First-principles data

Li$_{8}$HfO$_{6}$ in R-3 was studied in TASK, where its theoretical direct gap E$_{g}$,dir equals 7.277 eV. MgZn$_{5}$O$_{6}$ in P3m1 was studied in HSE06@PBE, where its theoretical direct gap E$_{g}$,dir equals 2.812 eV. Within LDA, a nanosheet of germanium phosphide (GeP) (+0.5% equibiaxial in-plane strain) is found to have a theoretical direct gap E$_{g}$,dir of 1.731 eV. 1T-hafnium diselenide (P = 2 GPa) was studied in r2SCAN+D3(BJ), where its theoretical direct gap E$_{g}$,dir equals 1.588 eV. When HfSe2 (1T, P-3m1) at ambient pressure is measured, the smallest direct gap is 2.02 eV (reflectivity). ordered Ga$_{0.5}$Al$_{0.5}$N in P3m1 was studied in GW (G₀W₀@PBEsol), where its theoretical direct gap E$_{g}$,dir equals 4.319 eV. Within PBE0@PBE, In$_{2}$AlP$_{2}$Sb in Imm2 (ε_[001] = +2%, uniaxial) is found to have a theoretical direct gap E$_{g}$,dir of 1.507 eV. Within GFN1-xTB (tight binding), ScB$_{3}$N$_{4}$ in Imm2 (fixed AlB$_{3}$N$_{4}$ cell) is found to have a theoretical direct gap E$_{g}$,dir of 0.714 eV. A nanosheet of platinum ditelluride (PtTe$_{2}$) was studied in HSE06, where its theoretical direct gap E$_{g}$,dir equals 1.449 eV. A-type yttrium oxide (+3% biaxial strain parallel to (11-20)) was studied in GW (G₀W₀@PBEsol), where its theoretical direct gap E$_{g}$,dir equals 5.762 eV. In experiments on unstrained Y2O3 (Ia-3), the band gap is 5.6 eV (approximate). Ge2As2Te5 in P-3m1 (+3% uniaxial strain along [11-20], other dimensions held) was studied in PBE0@PBE (remark: doubtful: the step to a band edge, which was taken from another method's bands, may not hold here), where its theoretical direct gap E$_{g}$,dir equals 1.116 eV. ordered Sc$_{0.5}$Al$_{0.5}$N in P4/mmm (+2.4% biaxial strain parallel to (100)) was studied in GW (G₀W₀@LDA), where its theoretical direct gap E$_{g}$,dir equals 1.663 eV. Within GW (G₀W₀@LDA), orthorhombic barium titanate is found to have a theoretical direct gap E$_{g}$,dir of 4.175 eV. Experiment gives BaTiO3 (P4mm) a smallest direct gap of 3.05 eV (298 K, optical absorption). ordered W$_{0.5}$Mo$_{0.5}$S$_{2}$ in R3m (+3% biaxial strain parallel to (0001), zero out-of-plane strain) was studied in PBE+D3(BJ), where its theoretical direct gap E$_{g}$,dir equals 1.242 eV. In experiments on unstrained W0.5Mo0.5S2 (alloy, 2H, P63/mmc), the smallest direct gap is 1.94 eV (80 K, reflectance spectroscopy). Tl$_{4}$PbTe$_{3}$ in I4/mcm (+2.25% biaxial strain parallel to (001)) was studied in PBE0, where its theoretical direct gap E$_{g}$,dir equals 1.353 eV. As measured, unstrained Tl4PbTe3 (tetragonal, I4/mcm) has a band gap of 0.19 eV (single crystal, ellipsometry / UV-vis diffuse reflectance). Pb3ZrTi2O9 in Pm was studied in r²SCAN, where its theoretical direct gap E$_{g}$,dir equals 2.682 eV. Within GW (G₀W₀@PBE), cristobalite-type boron arsenate is found to have a theoretical direct gap E$_{g}$,dir of 7.525 eV.